Computed values

GGA-PBE predicts that CsI in Fm-3m has a length of lattice vector a of 7.861 Å, a ρ_calc of 3.553 g/cm³, a mean NN distance of 3.930 Å and a shortest interatomic distance of 3.930 Å. When it is measured, a = 7.66 Å (β, rock-salt). When CsI (cubic, Pm-3m) is measured, the density is 4.51 g/cm³ (298 K).

DFT-LDA predicts that the (110) surface of cubic SrH2 in Fm-3m, no. 225 (film thickness 8.3 Å) (remark: doubtful: it includes the strain energy of another functional's geometry) has a surface energy per unit area of 0.61 J/m².

GGA-PBEsol predicts that MgGa2SnN4 in Pm has a length of lattice vector a of 5.349 Å, a cell length b of 3.293 Å, a c of 5.732 Å, a ρ_calc of 5.566 g/cm³, a mean NN distance of 1.964 Å and a lattice parameter β (conventional cell) of 90.02 degrees.

GGA-PBEsol predicts that the (110) surface of tetragonal Ru2NbTi in P4/mmm, no. 123 (film thickness 8.6 Å) has a mean NN distance of 2.603 Å, a distance between the top and bottom atomic planes of the slab of 6.750 Å and a shortest interatomic distance of 2.532 Å.

DFT-LDA predicts that hexagonal AgMo2KC2 in P-6m2, no. 187 has an electronic density of states near the Fermi level (within about 0.4 eV) of 0.693 states/eV per atom.

GGA-PBEsol predicts that As(S) (site 1 of 2) in trigonal Hf3S4Se2 in P-3m1, no. 164 (x_As = 25%) has a theoretical energy of the lowest unoccupied state relative to the highest occupied state of 0.000 eV.

r²SCAN predicts that a 2D slab of Ga2Al4Se3S3 (remark: doubtful: the cell and its end members may not have kept one structure) has a mixing enthalpy ΔH_mix with respect to Al2SeS and Ga2SeS in the same 2D structure of -14.77 meV per atom.

DFT-LDA predicts that the (010) surface of Ti2SiGe in C2/m (5.4 Å film) has an electronic density of states near the Fermi level (within about 0.2 eV) of 0.970 states/eV per atom.

GGA-PBE gives the (001) surface of monoclinic ordered Ge0.25Si0.75 in P2/m, no. 10 (6.8 Å thick hydrogen-passivated film) a slab thickness between the outermost non-H nuclei of 4.427 Å and a d_min (non-H atoms only) of 2.355 Å.

PBE0@PBE gives the (100) surface of monoclinic ordered Si0.5Ge0.5 in C2/m, no. 12 (11.9 Å thick hydrogen-passivated film) an ionization potential (IP) of 5.13 eV.

SevenNet-l3i5 (machine-learned potential) gives monoclinic PtPdTe4 in C2/m, no. 12 a Debye temperature ΘD from the average sound velocity of 161.2 K.

GGA-PBEsol predicts that the (11-20) surface of trigonal GaIn2N3 in P3m1, no. 156 (film thickness 6.8 Å) has a surface energy per unit area of 1.40 J/m².

mBJ gives Ge substituting for Al (site 1 of 3) in Al3B5N8 in Cm (1 in 6) a theoretical maximum bandgap in the neighbourhood of the Fermi energy of 2.265 eV and a theoretical energy of the lowest unoccupied state relative to the highest occupied state of 0.937 eV.

WC predicts that the (110) surface of B2 AlRu in Pm-3m, no. 221 (film thickness 4.2 Å) (remark: doubtful: it includes the strain energy of another functional's geometry) has a surface energy per unit area of 2.64 J/m².

revPBE+D3(BJ) predicts that AlInPO5 in P1 (remark: doubtful) has a directionally averaged hole effective mass (harmonic mean) of 6.025 mₑ.

GGA-PBE gives monoclinic ZnMgSi2P4 in P21, no. 4 a directionally averaged hole effective mass (harmonic mean) of 0.393 mₑ.

HSE predicts that v(B)^0 in monoclinic MgNaBO3 in C2/c, no. 15 (36-atom host supercell) has a theoretical maximum bandgap in the neighbourhood of the Fermi energy of 3.059 eV, a theoretical energy of the lowest unoccupied state relative to the highest occupied state of 1.964 eV, a net spin magnetisation per cell of 3 Bohr magnetons and a largest local spin magnetic moment μ_spin of 0.913 Bohr magnetons.

r²SCAN gives Sc substituting for Hf in HfMo2 in Fd-3m (12.5% Sc) an electronic density of states near the Fermi level (within about 0.4 eV) of 0.584 states/eV per atom.

DFT-LDA predicts that Ba2SrNb3O9 in P-3m1 has an electronic density of states near the Fermi level (within about 0.4 eV) of 0.237 states/eV per atom.

GGA-PBEsol gives a (110) film of WO2 (about 10 Å thick, with Se for the outermost O) an electronic density of states near the Fermi level (within about 0.2 eV) of 0.405 states/eV per atom.

PBE+D3(BJ) predicts that cubic CdO in F-43m, no. 216 has a mean atomic volume of 16.7 Å³/atom. In experiments on CdO (Fm-3m), the volume is 12.94 Å³/atom (diffraction).

GGA-PBE predicts that the (100) surface of ZrTiO4 in I-4m2 (3.9 Å film) has a surface energy per unit area of 0.55 J/m².

DFT-LDA predicts that the (11-20) surface of hexagonal HfSiC2 in P63mc, no. 186 (film thickness 5.0 Å) (remark: doubtful: it includes the strain energy of another functional's geometry) has a surface energy per unit area of 2.09 J/m².

r²SCAN predicts that tetragonal Nb4ScLaK2O12 in I4/mmm, no. 139 has an enthalpy of formation of -2.84 eV per atom.

GGA-PBE gives a neutral La vacancy in LaCrAsS in P4/nmm (32-atom cell) an electronic density of states near the Fermi level (within about 0.4 eV) of 0.419 states/eV per atom, a net spin magnetisation per cell of 0.001 Bohr magnetons and a largest local spin magnetic moment μ_spin of 3.498 Bohr magnetons.

GGA-PBE gives the (10-10) surface of w-BN in P63mc, no. 186 (film thickness 11.0 Å) an ionization potential (IP) of 6.42 eV.

r²SCAN predicts that orthorhombic AlCuCoTi in Pmm2, no. 25 has a mean atomic volume of 13.0 Å³/atom.

GGA-PBEsol gives monoclinic Co4Fe in C2/m, no. 12 a length of lattice vector a of 8.142 Å, a cell length b of 2.463 Å, a c of 6.032 Å, a ρ_calc of 9.176 g/cm³, a mean NN distance of 2.432 Å and a lattice parameter β (conventional cell) of 119.3 degrees.

PET-OMAD-S (machine-learned potential) gives the (100) surface of monoclinic Nb2TiHf3N6 in C2/m, no. 12 (film thickness 6.7 Å) a surface energy per unit area of 1.20 J/m².

SevenNet-0 (machine-learned potential) gives monoclinic InAl2Sc3N6 in Cm, no. 8 a B0 of 216 GPa.

rev-vdW-DF2 predicts that W(Nb)^0 in orthorhombic WNbS4 in Pmma, no. 51 (supercell size: 24 atoms, reference: pure elements) (remark: doubtful: it includes the strain energy of another functional's geometry) has a formation energy of 0.52 eV.

GGA-PBEsol gives Ga(Al) in trigonal Al2Ti4CN in P-3m1, no. 164 (x_Ga = 25%) an electronic density of states near the Fermi level (within about 0.4 eV) of 0.418 states/eV per atom.